With r2SCAN, we obtain for Sn₂RbBr₅ in I4/mcm an a of 8.488 Å and a lattice parameter c of 15.041 Å. Measurements on it find a = 8.433, c = 14.735 Å (tetragonal, (NH4)Pb2Br5 type, 295 K, neutron powder diffraction).